First-principles data

r2SCAN meta-GGA gives rhombohedral BaTa2O3(PO4)2 in R-3c a lattice thermal conductivity along the most conductive direction at 300 K (BTE, r2SCAN) of 2.05 W/m·K. r2SCAN meta-GGA gives monoclinic MgBe2Te3 (magnesium beryllium telluride) in Cc a lattice thermal conductivity along the most conductive direction at 300 K (BTE, r2SCAN) of 15.79 W/m·K. r2SCAN meta-GGA predicts that calcite LuBO3 has a lattice thermal conductivity along the most conductive direction at 300 K (BTE, r2SCAN) of 9.43 W/m·K. r2SCAN meta-GGA gives CdFe2O4 spinel ferrite (temperature: 300) (remark: without scattering by spins) a lattice thermal conductivity along the most conductive direction at 300 K (BTE, r2SCAN) of 7.25 W/m·K, an average lattice thermal conductivity κ_L at 300 K without isotope scattering (Boltzmann transport equation, r2SCAN) of 7.30 W/m·K, a lattice thermal conductivity along the a axis at 300 K from the Boltzmann transport equation with r2SCAN of 7.25 W/m·K, a κ_lat,b (300 K, BTE, r2SCAN) of 7.25 W/m·K and a c-axis phonon thermal conductivity κ_ph at T = 300 K (Boltzmann transport equation, r²SCAN meta-GGA) of 7.25 W/m·K. r2SCAN meta-GGA predicts that orthorhombic MgZn2Se3 (magnesium zinc selenide) in Cmc2_1 (temperature: 300) has a lattice thermal conductivity along the most conductive direction at 300 K (BTE, r2SCAN) of 12.80 W/m·K, an average lattice thermal conductivity κ_L at 300 K without isotope scattering (Boltzmann transport equation, r2SCAN) of 12.31 W/m·K, a 4ph scattering rate Γ_4ph normalised by the total rate for heat-carrying modes at 300 K (BTE with r2SCAN force constants) of 15.3 %, a phonon mean free path at 50% cumulative lattice thermal conductivity at 300 K (BTE, r2SCAN) of 161.7 nm, a lattice thermal conductivity along the a axis at 300 K from the Boltzmann transport equation with r2SCAN of 10.99 W/m·K and a κ_lat,b (300 K, BTE, r2SCAN) of 11.72 W/m·K. Measurements on MgZn2Se3 (alloy, P63mc) find a thermal conductivity of 2.287 W/(m K) (295 K, photopyroelectric calorimetry). r2SCAN meta-GGA gives CuAl3As2Se2 in P-4m2 a lattice thermal conductivity along the most conductive direction at 300 K (BTE, r2SCAN) of 12.36 W/m·K. r2SCAN meta-GGA predicts that orthorhombic ordered Hg0.25Zn0.75S in Pmn2_1 has a lattice thermal conductivity along the most conductive direction at 300 K (BTE, r2SCAN) of 4.58 W/m·K. r2SCAN meta-GGA predicts that orthorhombic Ga2SnO4F2 in Pnma has a lattice thermal conductivity along the most conductive direction at 300 K (BTE, r2SCAN) of 6.56 W/m·K. r²SCAN+rVV10 predicts that tetragonal ordered In0.75Ga0.25Sb in I-42m has a lattice thermal conductivity along the most conductive direction at 300 K (BTE, r2SCAN) of 11.92 W/m·K and an increase in lattice thermal conductivity on isotopic purification at 300 K (dispersion-corrected r2SCAN) of 0.45 %. r²SCAN+rVV10 predicts that orthorhombic Sr5Sn2P6 (strontium tin phosphide) in Pbam has a lattice thermal conductivity along the most conductive direction at 300 K (BTE, r2SCAN) of 4.65 W/m·K. r2SCAN meta-GGA gives rhombohedral Tb2PbTe (terbium lead telluride) in R-3m (temperature: 300) (remark: without scattering by electrons; metallic, and in good metals electrons carry most of the heat; the lattice part leaves out scattering by electrons, so may be too high) a lattice thermal conductivity along the most conductive direction at 300 K (BTE, r2SCAN) of 10.12 W/m·K, an average lattice thermal conductivity κ_L at 300 K without isotope scattering (Boltzmann transport equation, r2SCAN) of 10.02 W/m·K, a lattice thermal conductivity along the a axis at 300 K from the Boltzmann transport equation with r2SCAN of 10.12 W/m·K, a κ_lat,b (300 K, BTE, r2SCAN) of 10.12 W/m·K and a c-axis phonon thermal conductivity κ_ph at T = 300 K (Boltzmann transport equation, r²SCAN meta-GGA) of 9.35 W/m·K. r2SCAN meta-GGA gives Li2SrSiO4 in I-42m a lattice thermal conductivity along the most conductive direction at 300 K (BTE, r2SCAN) of 5.61 W/m·K.